DFT results

orthorhombic Cu2In3Sn (Fmm2), (010) facet by DFT (r2SCAN) => specific surface energy 0.56 J/m2
CuAlOSe (P4/nmm) by DFT (r2SCAN) => magnetization M 0.00 μ_B/atom
CaGaB3O7 (Cmme) by DFT (r2SCAN) => density 4.02 g/cc, E_hull (compound itself excluded from the hull) 4 meV per atom, cohesive energy 6.31 eV per atom
tetragonal Li4Pd2GeTe (P-4m2) by r2SCAN+rVV10 => a* − b* -2.0
tetragonal AgAlSi2As4 (I-4), temperature: 300, grain: 50 by hybrid DFT (HSE06) => lattice part of the thermal conductivity parallel to c at 300 K (Boltzmann transport theory, HSE06 hybrid DFT) 10.83 W/mK, HSE06 lattice thermal conductivity for 50 nm grains normalized to the bulk value at 300 K 31 %
HfTi2N2 (Immm) by DFT (r2SCAN) => magnetization M 0.00 μ_B/atom
BeGeN2 (Pna21), (100) surface by r2SCAN+rVV10 => specific surface energy 2.42 J/m2
tetragonal AgMgBeAlTe4 (I-4), temperature: 300, carriers: holes, doping: 19 by AMSET in r2SCAN with spin-orbit coupling => AMSET hole drift mobility at T = 300 K 73 cm² V⁻¹ s⁻¹, AMSET thermopower at 300 K for 10¹⁹ cm⁻³ hole doping 308 μV K⁻¹, AMSET power factor S²σ at optimal hole doping at 300 K 18.6 μW/(cm K²)
tetragonal Zn2GeS4 (I-42m) by r2SCAN, static, by perturbation theory => powder average of the second-order non-linear coefficient d at zero frequency 15.12 pm/V, maximum static SHG coefficient for parallel polarizations 20.66 pm/V
Rh3PbSn2 (P-62m) by DFT (r2SCAN) => density 10.47 g/cc, E_hull (compound itself excluded from the hull) -26 meV per atom, cohesive energy 4.68 eV per atom, total DOS at the Fermi energy 0.26 per eV per atom
orthorhombic Y2GeO5 (Pnma) by DFT (r2SCAN) => V/N 13.1 Å^3/atom; vs expt.: Y2GeO5 (C2/c): volume = 14.09 Å³/atom (300 K, diffraction)
hexagonal Tc4Os4CN (P-6m2) by DFT (r2SCAN) => resistivity × mean free path (ρλ) 8.6 10⁻¹⁶ Ω m², ρ × λ (best axis) 8.2 10⁻¹⁶ Ω m², ρ0λ along the worst transport axis 9.5 10⁻¹⁶ Ω m², transport spin polarisation Pt (negative for minority spin) 0.00 %
cubic ZnIn5O8 (F-43m) by r2SCAN+rVV10 => calculated bandgap 0.00 eV
orthorhombic CaTi2O5 (Cmcm) by HSEsol => calculated Eg (direct) 4.15 eV, density 3.94 g/cc, E_hull (compound itself excluded from the hull) 25 meV per atom
cubic Sc3Au3Sb4 (I-43d) by hybrid DFT (HSE06) => calculated Eg (direct) 1.05 eV
rhombohedral Zr2BSe (R-3m), spin-orbit: if heavy by DFT (r2SCAN) => Allen–Dynes logarithmic average frequency 25.3 meV, r2SCAN London penetration depth λL in the clean limit, including any SOC correction 52 nm, ξ0 (clean limit, r2SCAN + any SOC correction) 3773 nm, λ⟨ω²⟩ (r2SCAN, with any SOC correction) 461 meV²